Simulation summary

Formula; Symmetry; System; lab value; Functional; Remark; Computed band gap [eV]
zinc blende BeSe; -; strained +3% in shear between [110] and [001]; unstrained BeSe (adamantine, F-43m): band gap = 4.3 eV (300 K); GW (G0W0@PBE); -; 3.60
Pb3S2Se; P-3m1; uniaxial strain ε = -0.75% along [0001]; -; DFT (PBEsol); doubtful: the gap is so narrow that the bands may be crossed or inverted; 0.12
Al2As4BGa; P3m1; -; -; DFT (PBEsol); doubtful: the gap is so narrow that the bands may be crossed or inverted; 0.05
α-ClCs; Pm-3m; biaxially strained by +1.5% in the (001) plane, cell otherwise fixed; unstrained ClCs (Pm-3m): band gap = 8.3 eV; GW (G0W0@PBE); -; 7.32
ordered WS0.5Se1.5; P-3m1; P-3m1 ordering, 5% unlike pairs; -; HSE06 hybrid DFT; -; 1.21
Cd2ZnSe3; I-4m2; -3% biaxial strain in the (001) plane, other dimensions held; unstrained Cd2ZnSe3 (alloy, P63mc): band gap = 1.99 eV (295 K, photoluminescence); PBE0@PBE; -; 2.31
FeP2S6V; C2; biaxial ε_∥ = +2%, (001) plane; -; rVV10; -; 0.36
FH2La; P6/mmm; uniaxial strain ε = -1% along [11-20]; -; r2SCAN meta-GGA; -; 2.82
BaO6SrTi2; P4/mmm; biaxial ε_∥ = +2.4%, (110) plane; Ba0.5Sr0.5TiO3 (alloy, Pm-3m): optical gap = 3.05 eV (film, spin-coated at 5500 rpm on Si, annealed at 850 C, Tauc plot from reflectance); DFT (PBEsol); -; 1.64
SnSiO4; Cmmm; on the lattice of GeSiO4; -; GW (G0W0@PBE); -; 6.73
rutile F2Fe; P4_2/mnm; -; -; r2SCAN meta-GGA; -; 1.22
ordered Sn0.5Ge0.5Te2; Cmc2_1; -; -; r2SCAN meta-GGA; -; 0.00
chalcopyrite AgGaS2; I-42d; at 2 GPa; AgGaS2 (chalcopyrite, I-42d) at ambient pressure: band gap = 2.69 eV (300 K, direct); HSE06 hybrid DFT; -; 2.27
ordered Ge0.5Si0.5O2; C2; -; -; r2SCAN meta-GGA; -; 4.92
4H diamond (C); P63/mmc; +0.8% uniaxial strain along [0001]; unstrained C (phase not stated): band gap = 5.47 eV (300 K); WC; -; 4.53
Li2Mg2NP; R3m; -; -; DFT (PBEsol); -; 0.62
BaCdSb2; I4/mmm; biaxial ε_∥ = -3%, (001) plane; -; RPBE; -; 0.00
O6Pb2SnTi; I4/m; biaxial ε_∥ = +1%, (110) plane; -; mBJ; -; 2.85
AlAs2Ga2Sb; Cm; [001] axis strained by -2.25%, remaining dimensions unchanged; -; PBE+D3; -; 0.50
H6KLuZn; P3m1; -; -; DFT (PBEsol); -; 0.87
ordered Sn0.5Ge0.5S; R-3m; -; -; DFT (PBEsol); -; 0.00
NiFe2Co; I4/mmm; -; -; r2SCAN meta-GGA; -; 0.00
Bi3Sn3Th2; R-3m; uniaxial strain ε = +1.5% along [0001]; -; DFT (PBEsol); -; 0.00
MoS2Te2W; P-6m2; biaxially strained by +1.6% in the (10-10) plane, cell otherwise fixed; -; rev-vdW-DF2; -; 0.00